GeS2 (P42/nmc): calculated and measured properties

Lattice constant c
- expt.: 10.975 Å (powder, Rietveld refinement)
- calculated, r2SCAN+D3(BJ): 10.99 Å
- calculated, HSE06+D3: 11.45 Å
- calculated, PBE+D3(BJ): 10.81 Å
- calculated, rVV10: 10.87 Å

Lattice constant a
- expt.: 3.469 Å (powder, Rietveld refinement)
- calculated, PBE+D3(BJ): 3.486 Å
- calculated, rVV10: 3.54 Å
- calculated, HSE06+D3: 3.471 Å
- calculated, r2SCAN+D3(BJ): 3.472 Å